Simulation summary

| compound | symmetry | measured | theory | volume [Å³ per atom] |
|---|---|---|---|---|
| tetragonal scandium zirconium nitride ScZr$_4$N$_4$ | No. 87 | - | r2SCAN meta-GGA | 13.4 |
| tetragonal intermetallic CePt$_8$ | No. 139 | - | r2SCAN meta-GGA | 16.4 |
| Cs2Mg2CoSb3O12 | P-1 | - | r2SCAN meta-GGA | 15.4 |
| monoclinic PtCa$_7$Ge$_{16}$O$_{40}$ | No. 6 | - | r²SCANh | 10.8 |
| orthorhombic Ga$_2$Sc$_4$YSrSi$_2$S$_2$ | No. 59 | - | DFT (PBEsol) | 20.0 |
| PdCl2 | Pnnm | - | HSE06 hybrid DFT | 31.8 |
| 2H-molybdenum(IV) telluride | No. 194 | volume = 24.96 Å³/atom (diffraction) | vdW-DF-cx | 24.7 |
| trigonal Mo$_2$SbAs$_3$Te$_4$ | No. 156 | - | r²SCAN+rVV10 | 26.9 |
| monoclinic sodium aluminum dioxide | No. 8 | - | r2SCAN meta-GGA | 12.3 |
| triclinic Ba$_3$O$_8$ | No. 2 | - | r²SCAN+rVV10 | 16.4 |
| cubic calcium palladium tin oxide Ca$_{24}$PdSn$_3$O$_{32}$ | No. 221 | - | r²SCANh | 14.2 |
| rhombohedral Al$_2$SbSe | No. 160 | - | r²SCAN+D4 | 27.3 |
| γ′-AlCu$_3$ | - | - | r2SCAN meta-GGA | 12.0 |
| tetragonal Sn$_8$Pd$_4$Ni$_3$CoZr$_8$ | No. 119 | - | r2SCAN meta-GGA | 20.3 |
| tetragonal AlHg$_8$Si$_2$AsTe$_{16}$ | No. 81 | - | r²SCAN+rVV10 | 32.3 |
| cubic strontium yttrium palladium boride SrYPd$_6$B | No. 216 | - | r2SCAN meta-GGA | 16.5 |